Measurements on MnGe (cubic B20 (FeSi type), P213) find a saturation moment per atom of 1 μB (ceramic, high-field magnetisation). MnGe (space group Pm-3m) was studied in SCAN, where its net moment equals 1.9 μB per atom. In experiments on FeLaO3 (orthorhombic perovskite, Pnma), the saturation moment per atom is 0.0088 μB (single crystal, in a saturating field, weak ferromagnetic moment of canted antiferromagnet). FeLaO₃ (space group Pm3̄m) was studied in AM05, where its net moment equals 0.5 μB per atom. Within r2SCAN, ZrReSe₄ (space group Cmmm) is found to have a net moment of 0.3 μB per atom. Within PBEsol, RaSrCaFeS6 (space group F-43m) is found to have a net moment of 0.3 μB per atom. Within PBEsol, MnSbS₂Br (space group C2/m) is found to have a net moment of 1.0 μB per atom. Within HSE06, PdCo₂Ni (space group P3m1) is found to have a net moment of 1.2 μB per atom. Within WC, Mn4NiGa5 (space group P4/mmm) (on the lattice of Mn4NiAl5) is found to have a net moment of 1.0 μB per atom. Within r2SCAN, Cr₇CaO₁₂ (space group Im3̄) is found to have a net moment of 1.0 μB per atom. PdFeLa₂Ge₄ (space group Amm2) (AFM, alternating (100) planes) was studied in SOGGA, where its net moment equals 0.0 μB per atom. Within r2SCAN, ScMnPb (space group P4/nmm) (on the lattice of ScMnGe) is found to have a net moment of 1.2 μB per atom. Within mBEEF, RhMgF₆ (space group R3̄) is found to have a net moment of 0.1 μB per atom. Within mBEEF, Ir₂U (space group Fd3̄m) is found to have a net moment of 0.5 μB per atom. CrNa₃H₆ (space group C2/m) was studied in B3LYP, where its net moment equals 0.3 μB per atom. Mo2InGaO8 (space group Imm2) (at 5 GPa) was studied in LAK, where its net moment equals 0.2 μB per atom. When Fe3Ge (Fm-3m) is measured, the saturation moment per atom is 1.323 μB (saturation magnetisation). Fe3Ge (space group Fm-3m) was studied in LDA, where its net moment equals 1.2 μB per atom. Within vdW-DF2, Ti₂V₃Se₇Te₃ (space group P3m1) (lattice fixed to that of Hf₃Ti₂Se₇Te₃) is found to have a net moment of 0.2 μB per atom.